Benchmark for NbC2H6SeCl5 (Cmc21)

Volume: calculated: r²SCAN+rVV10 16.93 Å³/atom | expt.: 17.16 Å³/atom (120 K, diffraction)